First-principles data

CuAu-ordered AlGaAs2 (P-4m2) was studied in optB88-vdW, where its calculated band gap equals 1.04 eV. Within MS2, Ge₂SnSiO₈ (No. 1) (superlattice with a 1 + 1 repeat) (remark: doubtful: it includes the strain energy of another functional's geometry) is found to have an energy of formation of -1.98 eV per atom. TaNbW₂C₂N₂ (No. 25) (superlattice with a 1 + 1 repeat) was studied in DFT-PBEsol, where its volume equals 10.5 Å³ per atom. Within DFT-PBE, ZrTaSi2 (Pmn21) is found to have a volume of 16.5 Å³ per atom. Within DFT-PBE, Co₃Ir (No. 194) is found to have an energy of formation of 0.01 eV per atom. Within PET-OMAD-S (machine-learned potential), Zr2MoWGe4Si4 (Pmc21) (2 + 2 superlattice) is found to have an energy of formation of -0.35 eV per atom. ZrTiO4 (P21212) was studied in DFT-HSE06, where its calculated band gap equals 4.38 eV. In the lab, ZrTiO4 (alloy, Pbcn) shows a band gap of 3.65 eV (diffuse reflectance at room temperature). Within DFT-PBEsol, MgCdHg₂Te₄ (No. 7) (superlattice with a 2 + 2 repeat) is found to have a density of 6.337 g/cm³, a mean distance to the nearest neighbour of 2.805 Å, a lattice constant a of 7.510 Å, a lattice constant b of 9.191 Å, a lattice constant c of 7.959 Å and a β of the conventional cell of 90.00 °.